Computed values

1. AgLiSb in F-43m: r²SCAN density 6.06 g/cm³, energy above competing phases 41 meV/atom, cohesive energy 2.63 eV/atom, states at Fermi level 0.41 per eV per atom
2. orthorhombic perovskite CaMnO3: Boltzmann equation in r2SCAN+U (remark: without scattering by spins) ratio of the best direction's lattice thermal conductivity to the worst's at 300 K by the Boltzmann equation in r2SCAN+U 1.06, lattice thermal conductivity in its worst direction at 300 K by the Boltzmann equation in r2SCAN+U 8.45 W/(m K), mean lattice thermal conductivity in r2SCAN+U at 300 K 8.77 W/(m K) [measured: thermal conductivity = 3.5 W/(m K) (polycrystal, 295 K)]